formula  space group  case  functional  volume [Å³/atom]  observed
Cu2ZnGeTe4  I-4  -1.5% biaxial strain in the (001) plane  PBEsol  26.2  -
tetragonal Cu2GaAl3  P-4m2, #115  -  r2SCAN+rVV10  15.5  -
rhombohedral TeO3  R-3c, #167  -  PET-OMAD-S (machine-learned potential)  12.2  volume 11.27 Å³/atom (diffraction)
tetragonal Zr2Al  I4/mcm, #140  -  r2SCAN+rVV10  20.9  -
orthorhombic GaAl2N3  Imm2, #44  -  vdW-DF3-opt2  10.9  -
trigonal TaNbSi3C5  P3m1, #156  6 GPa  mBEEF  11.5  -
tetragonal ScPd2Cu  P4/mmm, #123  -  r²SCAN  15.0  -
trigonal NbWHfC3  P3m1, #156  -  rev-vdW-DF2  14.1  -
tetragonal CdAg2VS4  I-4, #82  -  r2SCAN+rVV10  22.4  -
NaK2I3  I4/mmm  -  TM  39.5  -
Ca2AlTaO6  R-3  -  PBEsol  11.1  -
Sc2Ni2Si  Immm  -1.5% biaxial strain in the (001) plane  HSE12s  15.0  -
monoclinic In3BAs3Sb  Pm, #6  -  PET-MAD-S 1.6 (machine-learned potential)  25.7  -
orthorhombic CsNa2Bi  Pmmn, #59  1.5 GPa  OFR2  30.9  -
tetragonal LiCuGa2S4  I-4, #82  -  r2SCAN+rVV10  18.9  -
tetragonal HfRu2As2  I4/mmm, #139  -  PBEsol  16.1  -
cubic BaPt2  Fd-3m, #227  -  r²SCAN  21.3  -
tetragonal TaMoN  P4/nmm, #129  -  optPBE-vdW  12.6  volume 12.34 Å³/atom (diffraction)
tetragonal MgAg2SnSe4  I-42m, #121  under biaxial strain of +1% in the (100) plane  AM05  27.2  -
orthorhombic BAlAs2  Pmm2, #25  -  HSE06  17.9  -
LaInAlGe2  P3m1  -  WC  23.8  -
orthorhombic MgZrN2  Pnma, #62  -  PET-OMat-S (machine-learned potential)  13.5  -
trigonal BaCu2GeS4  P3121, #152  under biaxial strain of +1.6% in the (0001) plane  r²SCAN  22.1  unstrained BaCu2GeS4 (P31): volume 21.65 Å³/atom (diffraction)
cubic Ca3InO  Pm-3m, #221  -  r²SCAN  23.0  -
rhombohedral CsRb2BiF6  R3, #146  -  r2SCAN+rVV10  22.3  -
L12 FePd3  -  under biaxial strain of +3% in the (110) plane  HSE06  15.0  -
tetragonal In4GeBi2S  I-42m, #121  -  SevenNet-l3i5 (machine-learned potential)  34.6  -
tetragonal Sc2HfInC  P4/mmm, #123  -  OFR2  18.2  -
monoclinic Cu2AuAg6Sn3  C2/m, #12  -  PBEsol  17.3  -
orthorhombic BeZn4Se3Te2  Imm2, #44  -0.5% [010] uniaxial strain  PBEsol  23.3  -
Ga  R-3m  at 1 GPa  LDA  20.8  Ga (Cmcm) at ambient pressure: volume 18.63 Å³/atom (220 K, diffraction)
tetragonal GeSi3C4  P-4m2, #115  -  mBEEF  10.6  -